Calculated properties

Cu₂IO₆ (P2/m); r2SCAN+rVV10; volume: 11 Å³ per atom
Ag₂S₄Se (C2); PBE; volume: 27 Å³ per atom
Cu3MoO6 (P1); r2SCAN; volume: 11 Å³ per atom
Bi₂Cs₂MgSr (Pccm); r2SCAN+rVV10; volume: 43 Å³ per atom
AuGeMn₂ (P4/mmm); r2SCAN; volume: 16 Å³ per atom
DyKS₂ (R3̄m); vdW-DF3-opt2; volume: 25 Å³ per atom; vs experimental value: volume 25.68 Å³/atom (294 K, diffraction)
BeNa₂O₇P₂ (C2); HSE06; volume: 13 Å³ per atom
BNiV (Cmcm); PBE; volume: 10 Å³ per atom
F₆MgTh (Fm3̄m); PBE0; volume: 19 Å³ per atom
post-perovskite Al₂O₃; r2SCAN; volume: 8 Å³ per atom; vs experimental value: Al2O3 (R-3c): volume 8.48 Å³/atom (diffraction)
FeSbO4 (Pnc2); r2SCAN+rVV10; volume: 11 Å³ per atom
F₂LiRb (C2/c); r2SCAN; volume: 16 Å³ per atom; vs experimental value: volume 15.92 Å³/atom (diffraction)
MnO₄V (Pnc2); r2SCAN; volume: 10 Å³ per atom
BBa₂C₃N₃ (Cm); r2SCAN; volume: 20 Å³ per atom
alpha-NiS; r2SCAN; volume: 14 Å³ per atom; vs experimental value: volume 13.71 Å³/atom (300 K, diffraction)
BeCu₂ (I4/mcm); r2SCAN; volume: 10 Å³ per atom
BeCa₂P₂ (Pnma); r2SCAN+rVV10; volume: 20 Å³ per atom
Au₅Na₃Si₂ (P3̄m1); r2SCAN; volume: 23 Å³ per atom
Ba₂GaNbO₆ (P6₃/mmc); r2SCANh; volume: 13 Å³ per atom
AgCrSe₂ (R3m); r2SCAN; volume: 20 Å³ per atom
Ca₃Ni₄Si₈Y₅ (Pm); r2SCAN; volume: 19 Å³ per atom
Mn2TiO6 (P42/mnm); r2SCAN; volume: 10 Å³ per atom
In₂RbS₄Tl (P4/mcc); r2SCAN; volume: 27 Å³ per atom
LiNdS₂ (I4₁/amd); r2SCAN; volume: 23 Å³ per atom